Calculated properties

LaNbO4 (lanthanum niobate) (P4/nbm) | HSE06 | calculated energy band gap: 5.3 eV [observed: LaNbO4 (monoclinic fergusonite, C2/c): band gap 4.35 eV (powder, UV-vis diffuse reflectance)]
SnO2 (tin dioxide) (Cc) | PBEsol | calculated energy band gap: 2.2 eV [observed: SnO2 (phase not stated): band gap 3.5 eV (approximate value, undoped n-type)]
CdS (R3m), +0.75% biaxial strain in the (0001) plane | r2SCAN | average volume per atom: 26 Å³ per atom [observed: unstrained CdS (F-43m): volume 24.81 Å³/atom (diffraction)]
Hg3Cd2Se5 (R3m) | r²SCANh | calculated Eg^dir: 0.277 eV
MgTaCo2 (P4/mmm), biaxially strained by -0.8% in the (001) plane | PET-OMat-S (machine-learned potential) | elastic strain energy: 1.138 meV atom⁻¹ | mean in-plane normal stress in the tension-positive convention: -1.594 GPa
KAg2PO3S (Cm) | HSE06+BSE | 589 nm refractive index with excitonic contributions included: 2.279
NbTa7 (P4/mmm) | r2SCAN (remark: without LO-TO splitting) | highest Γ-point phonon frequency: 194 cm^-1
Nb2C (diniobium carbide) (P-3m1), biaxially strained by +2.4% in the (10-10) plane | SevenNet-0 (machine-learned potential) | average volume per atom: 15 Å³ per atom
BaGa3Si (I4mm) | PBEsol | DOS within ~0.2 eV of EF: 0.211 states/eV per atom | VRH shear modulus G: 41.59 GPa | Young's modulus E in the Hill approximation: 101.3 GPa | C11: 101.1 GPa | C12: 43.21 GPa | C13: 35.68 GPa
Ta2WCo (Fm-3m) | PBEsol+DMFT | largest long-lived d-shell local moment in the paramagnetic state: 0.633 μ_B | maximum short-time (τ = 0) d-shell moment: 1.560 μ_B | quasiparticle mass renormalization: 1.705
8H-silicon carbide | PBEsol | calculated energy band gap: 1.7 eV [observed: band gap 2.8 eV (8-layer polytype, optical)]
Zr2WGe2Si4 (C222), fixed Ta2WGe2Si4 cell | PBEsol | ρ(300 K): 15 μΩ·cm
BaPtNi (Imma) | PBEsol | average volume per atom: 19 Å³ per atom
Ru4CuPtAl6 (C2/m) | MACE-MPA-0 (machine-learned potential) | VRH shear modulus G: 112.0 GPa | Young's modulus E in the Hill approximation: 282.9 GPa | ω_max(Γ) of the simulation cell: 351.8 cm^-1 | ΔE_mix vs. Cmmm Ru2PtAl3 and Cmmm Ru2CuAl3: -2.402 meV atom⁻¹ | polycrystalline Poisson's ratio ν (Hill average): 0.263 | polycrystalline longitudinal sound velocity: 6.431 km/s
Rb2TeO3 (P321), -0.75% biaxial strain in the (0001) plane | HISS | calculated Eg^dir: 5.503 eV | elastic strain energy: 0.467 meV atom⁻¹ | mean in-plane normal stress in the tension-positive convention: -0.441 GPa
BiTe (bismuth monotelluride) (Fm-3m), fixed InTe cell | r2SCAN | average nearest-neighbour interatomic distance: 3.116 Å | mean distance between the bismuth site and the 6 closest atoms: 3.116 Å